DFT results

Formula  Symmetry  Case  Functional  Remark  Result  experiment
RhAl<sub>2</sub>Cu<sub>2</sub>  P4/m, tetragonal  -  PET-MAD-S 1.6 (machine-learned potential)  doubtful: it relaxed to a cell whose proportions differ from the given one's by over 8%  formation energy from the elements -0.5 eV atom⁻¹  -
K2CdCl4  C2/m  (100) surface, 22.9 Å film  HISS  -  E<sub>vac</sub> − E<sub>CBM</sub> 1.8 eV  -
Ca2AgAl7  C222  Zn substituting for Al (site 4 of 5), 1 in 21  PET-OMat-S (machine-learned potential)  -  substitutional energy -0.3 eV  -
Co2TeO3Cl2  P21/m  sheet, 2 layers  r²SCAN+rVV10  -  maximum local spin moment 2.588 Bohr magnetons  -
Cs<sub>2</sub>N<sub>3</sub>Br  P4/mbm, tetragonal  -  TASK  doubtful  directionally averaged hole effective mass (harmonic mean) 4.291 m0  -
B2 ScZn  Pm-3m  (110) surface, 7.0 Å film  DFT (LDA)  -  electronic density of states near the Fermi level (within about 0.2 eV) 1.038 states/eV per atom  -
(110) BaGaTaO<sub>5</sub> surface  C2/c, monoclinic  d<sub>slab</sub> = 10.7 Å  HSE12  -  calculated VBM–CBM gap 5.7 eV  -
(110) ordered Ge<sub>0.25</sub>Si<sub>0.75</sub> surface  I-42d, tetragonal  hydrogen-terminated film, 7.8 Å thick  hybrid DFT (HSE06)  -  distance between the slab's top and bottom atomic planes, not counting H 5.831 angstrom; shortest distance between non-H atoms 2.340 angstrom  -
Sc3Rh2In3  P-62m  Ir substituting for Rh, 1 in 6  MS-PBEl  doubtful: it includes the strain energy of another functional's geometry  substitutional energy 0.2 eV  -
W3Mo3Al2  R32  neutral W vacancy, 32-atom cell  DFT (PBEsol)  -  electronic density of states near the Fermi level (within about 0.4 eV) 0.519 states/eV per atom  -
SiN2  Pa-3  B substituting for N, 1 in 16  DFT (PBEsol)  doubtful: two programs disagree under PBEsol  maximum local spin moment 0.193 Bohr magnetons  -
Cu<sub>4</sub>CdHgSi<sub>2</sub>O<sub>8</sub>  Pm, monoclinic  -  DFT (PBEsol)  -  calculated VBM–CBM gap 0.0 eV  -
CsK<sub>2</sub>CdF<sub>5</sub>  Immm, orthorhombic  neutral antisite K on the Cs sublattice, calculated in a cell of 36 atoms  DD-r²SCANH  -  calculated largest eigenvalue gap in the neighborhood of the Fermi level 9.710 eV; calculated energy gap between occupied and unoccupied states 9.710 eV  -
LaBrI<sub>2</sub>  -  S replacing Br in a sheet, 1 out of 8  SCAN+rVV10  -  total spin magnetic moment of the cell 1 Bohr magnetons  -
K2CdGeSe4  I-42m  (001) surface, 16.9 Å film  DFT (LDA)  doubtful: it includes the strain energy of another functional's geometry  specific surface energy 0.8 J/m²  -
(001) BaPdGe surface  P2<sub>1</sub>3, cubic  d<sub>slab</sub> = 6.7 Å  MACE-MPA-0 (machine-learned potential)  -  specific surface energy 0.7 J/m²  -
IrCo2Al  P4/mmm  (110) surface, 9.2 Å film  MACE-MPA-0 (machine-learned potential)  -  specific surface energy 2.2 J/m²  -
BaAu<sub>2</sub>O<sub>2</sub>  I4<sub>1</sub>/amd, tetragonal  neutral Ba vacancy defect, calculated in a cell of 30 atoms  hybrid DFT (HSE06)  -  calculated largest eigenvalue gap in the neighborhood of the Fermi level 2.334 eV; calculated energy gap between occupied and unoccupied states 0.051 eV  -
h-yttrium indium oxide  -  Tl replacing In, 1 out of 6  DFT (LDA)  -  calculated largest eigenvalue gap in the neighborhood of the Fermi level 1.824 eV; calculated energy gap between occupied and unoccupied states 1.824 eV  undoped YInO3 (P63cm): band gap 3.8 eV (powder, diffuse reflectance edge)
LuAlB2O6  R-3  Zn substituting for Al, 1 in 4  PET-OMat-S (machine-learned potential)  -  substitutional energy 5.5 eV  -
Sn<sub>4</sub>GeSSe<sub>9</sub>  P1, triclinic  neutral interstitial Se, calculated in a cell of 30 atoms  rVV10  -  maximum change in position of a host atom 0.957 angstrom  -
Re2SSeTe2  P-1  sheet, 2 layers  DFT (LDA)  -  calculated minimum direct energy gap 1.074 eV  -
(100) RhCo<sub>5</sub>Ni<sub>2</sub> surface  Pmmn, orthorhombic  d<sub>slab</sub> = 4.0 Å  hybrid DFT (HSE06)  -  work function Φ 4.4 eV  -
TiCo<sub>3</sub>Al<sub>2</sub>  P4/mmm, tetragonal  -  MACE-MPA-0 (machine-learned potential)  -  bulk modulus K 173 GPa  -
(100) Cu<sub>7</sub>Al<sub>3</sub> surface  C2/m, monoclinic  d<sub>slab</sub> = 6.4 Å  DFT (LDA)  doubtful  electronic density of states near the Fermi level (within about 0.2 eV) 0.430 states/eV per atom  -
Cu<sub>2</sub>MnGeS<sub>4</sub>  Fmm2, orthorhombic  -  DFT (PBEsol)  -  lattice parameter along the a axis 7.533 angstrom; b-axis length 7.534 angstrom; c 10.37 angstrom; ρ 4.320 g cm⁻³; ⟨d<sub>NN</sub>⟩ 2.273 angstrom; average distance between Mn and its 4 nearest neighbours 2.363 angstrom  Cu2MnGeS4 (orthorhombic, Pmn21): density 4.0999 g/cm³ (X-ray density)
RuCu<sub>3</sub>Al<sub>8</sub>  C222, orthorhombic  -  DFT (PBEsol)  -  electronic density of states near the Fermi level (within about 0.4 eV) 0.403 states/eV per atom  -
CaSn<sub>2</sub>O<sub>3</sub>  Pnma, orthorhombic  two-dimensional crystal, 1-layer  rVV10  -  E<sub>vac</sub> − E<sub>CBM</sub> 2.8 eV  -
Pd7Cu  Fm-3m  neutral Pd vacancy (next to 12 Pd), 32-atom cell  DFT (PBEsol)  doubtful  electronic density of states near the Fermi level (within about 0.4 eV) 1.351 states/eV per atom  -
(100) KNa<sub>2</sub>CrO<sub>4</sub> surface  I-42m, tetragonal  d<sub>slab</sub> = 5.7 Å  DFT (r2SCAN)  -  net magnetic moment μ 0.1 μB per atom  -
TiNiP  Pnma, orthorhombic  -  SevenNet-l3i5 (machine-learned potential)  -  formation energy from the elements -1.1 eV atom⁻¹  -
IrPt<sub>4</sub>  I4/m, tetragonal  -  rSCAN  -  electronic density of states near the Fermi level (within about 0.4 eV) 1.372 states/eV per atom  -